{"formula": "AgZnPd₄Ca₄", "sg": "C2/m", "xc": "PET-OMat-S (machine-learned potential)", "remark": "without LO-TO splitting", "highest zone-center phonon frequency [cm-1]": 210}
{"formula": "Ga₂InBP₄", "sg": "R3m", "xc": "PBEsol", "remark": "without LO-TO splitting", "highest zone-center phonon frequency [cm-1]": 718}
{"formula": "Pt₂Rh", "sg": "Immm", "xc": "r²SCAN", "remark": "without LO-TO splitting", "highest zone-center phonon frequency [cm-1]": 182}
{"formula": "CdBeO₂", "sg": "I4̄2d", "case": "at p = 3 GPa", "xc": "r2SCAN+D3(BJ)-ATM", "remark": "without LO-TO splitting", "highest zone-center phonon frequency [cm-1]": 733}
{"formula": "zinc blende HgSe", "case": "uniaxially strained by -0.5% along [111]", "lab value": "unstrained HgSe (F-43m): highest zone-centre phonon = 132 cm⁻¹ (far-infrared reflectivity)", "xc": "r²SCAN", "remark": "without LO-TO splitting", "highest zone-center phonon frequency [cm-1]": 116}
{"formula": "Hg₃STe₂", "sg": "Imm2", "xc": "rev-vdW-DF2", "remark": "without LO-TO splitting", "highest zone-center phonon frequency [cm-1]": 232}
{"formula": "GeS", "sg": "Cmcm", "xc": "rVV10", "remark": "without LO-TO splitting", "highest zone-center phonon frequency [cm-1]": 392}
{"formula": "Cu₆PdGe", "sg": "P6̄m2", "xc": "MACE-MPA-0 (machine-learned potential)", "remark": "without LO-TO splitting", "highest zone-center phonon frequency [cm-1]": 222}
{"formula": "KGaSe2", "sg": "I4/mcm", "case": "on the lattice of KGaPo2", "xc": "PET-MAD-S 1.6 (machine-learned potential)", "remark": "without LO-TO splitting", "highest zone-center phonon frequency [cm-1]": 236}
{"formula": "Nb₄Ti", "sg": "C2/m", "xc": "PET-OMat-S (machine-learned potential)", "remark": "without LO-TO splitting", "highest zone-center phonon frequency [cm-1]": 182}
{"formula": "AlAg₄", "sg": "Immm", "xc": "r²SCAN", "remark": "without LO-TO splitting", "highest zone-center phonon frequency [cm-1]": 210}
{"formula": "Zr2InAl", "sg": "P4/mmm", "case": "-1% biaxial strain in the (100) plane", "xc": "PET-MAD-S 1.6 (machine-learned potential)", "remark": "without LO-TO splitting", "highest zone-center phonon frequency [cm-1]": 312}